First-principles data

Formula	Space group	Case	Functional	Remark	Result	lab value
ZrSi2O6	C222	-	DFT (PBE)	-	calculated smallest direct gap 5.286 eV	-
Ru2PtAg	P3m1	-3% equibiaxial strain in (0001)	r2SCAN meta-GGA	-	lattice constant a 2.665 Å; lattice constant c 27.95 Å; density 14.64 g/cm³; mean distance to the nearest neighbour 2.629 Å; shortest distance from Ag to its first shell of neighbours 2.665 Å; longest distance from Ag to its first shell of neighbours 2.947 Å	-
ScInN2	R-3m	under 12 GPa	DFT (PBEsol)	-	change in volume -5.289 %	-
InAlN2	Cm	-1.5% uniaxial strain parallel to [100]	MACE-MPA-0+D3(BJ) (machine-learned potential)	-	energy relative to the unstrained cell 1.894 meV/atom; uniaxial stress, positive in tension -3.167 GPa	-
BaNi2GeAs	C2/m	-	DFT (PBEsol)	-	density of states within about 0.2 eV of the Fermi level 0.650 states/eV per atom	-
Sc2SeTe2	-	two-dimensional (2D) nanosheet	HSE06 hybrid DFT	-	calculated smallest direct gap 1.682 eV	-
GeSiCSn	P3m1	-	DFT (PBEsol)	-	density of states within about 0.2 eV of the Fermi level 0.216 states/eV per atom	-
scandium aluminate	R32	uniaxial strain ∥ [0001]: +2%, transverse dimensions constant	DFT (PBEsol)	-	mean electron mass 1.75 m_e	-
IrCo2NiSi8	C2/m	-	DFT-LDA	doubtful: it includes the strain energy of another functional's geometry	energy of formation -0.56 eV/atom	-
Y2MnCoPb2	P-4m2	-	DFT (PBEsol)	-	volume 22.2 Å³/atom	-
MgAl4	I4/mmm	-	MACE-MPA-0 (machine-learned potential)	-	volume 17.5 Å³/atom	-
Pt2Ni2GeSi3	Pm	+2% equibiaxial strain in (010)	DFT-LDA	-	density of states within about 0.2 eV of the Fermi level 0.366 states/eV per atom	-
vacancy-ordered double perovskite rubidium hexachlorostannate	-	-1.5% uniaxial strain parallel to [110]	DFT (PBEsol)	-	lowest optical phonon at the zone centre (negative if imaginary) 12.96 cm⁻¹; mean electronic relative permittivity 2.982; long-wavelength refractive index (mean over directions) 1.727	unstrained Rb2SnCl6 (Fm-3m): refractive index = 1.658 (at 589 nm)
Sc3BN4	Pm	-	PBE0	-	calculated smallest direct gap 2.735 eV	-
SnZnO2	P4mm	-	PBE+D3(BJ)	-	volume 16.7 Å³/atom	-
MoWRu4Co2	P-6m2	(0001)-plane biaxial strain: +2%, cell clamped out of plane	revPBE	-	net moment 0.43 μB/atom	-
SrCaF4	R-3m	+3% equibiaxial strain in (0001)	B3LYP	-	calculated smallest direct gap 9.366 eV	-
ditantalum silicide	Fm-3m	-	DFT (PBE)	-	bulk modulus 172 GPa	-
Ba3Ti2SnO9	Cmmm	-1.2% uniaxial strain along [100]	SevenNet-0 (machine-learned potential)	-	energy relative to the unstrained cell 1.501 meV/atom; uniaxial stress, positive in tension -2.941 GPa	-
TiPtIr2Si4	Pm	-3% uniaxial strain parallel to [001]	PET-MAD-S 1.6 (machine-learned potential)	-	volume 14.9 Å³/atom	-
potassium hexachloropalladate(IV)	Fm-3m	-	DFT (PBE)	-	density 2.675 g/cm³; mean distance to the nearest neighbour 2.603 Å; lattice constant a 9.956 Å; mean distance from the K site to its 12 nearest neighbours 3.523 Å	a = 9.74 Å (K2PtCl6 type)
Ga2Al2SbAs3	Cm	-	DFT (PBE)	-	mean electron mass 0.05 m_e	-
cubic perovskite CsHgF3	-	+1% equibiaxial strain in (001)	DFT (PBE)	-	density 6.282 g/cm³; mean distance to the nearest neighbour 2.532 Å; shortest distance from Cs to its first shell of neighbours 3.307 Å; longest distance from Cs to its first shell of neighbours 3.337 Å; strain normal to the (001) plane -0.820 %	-
thallium(I) chloride	Pm-3m	-	DFT-LDA	-	volume 24.9 Å³/atom	volume = 29.68 Å³/atom (diffraction)
gamma-Ge3N4	Fd-3m	-	DFT-LDA	-	calculated band gap 1.93 eV	-
Bi8S9	R-3m	-	r2SCAN+D3(BJ)	-	volume 27.1 Å³/atom	-
Ag4CuNiSb2	Pmm2	-	DFT (PBE)	-	energy of formation 0.10 eV/atom	-
W3Ag	P2/m	-3% uniaxial strain along [010]	r2SCAN meta-GGA	-	density of states within about 0.2 eV of the Fermi level 0.565 states/eV per atom	-
Ge2ZrTiO6	I4mm	-	DFT (PBE)	-	volume 14.1 Å³/atom	-
Mg2CdZnO4	P3m1	ordered P3m1 structure with 10% unlike-atom pairs	HSE06@PBE	-	calculated band gap 2.03 eV	-
GeSi5	P3m1	uniaxial strain ∥ [0001]: +2%, transverse dimensions constant	PET-OMAD-S (machine-learned potential)	-	energy relative to the unstrained cell 4.219 meV/atom; uniaxial stress, positive in tension 3.234 GPa	-
Ti3Co2NiSi3	Amm2	+3% uniaxial strain parallel to [100]	DFT (PBE)	-	density of states within about 0.2 eV of the Fermi level 0.706 states/eV per atom	-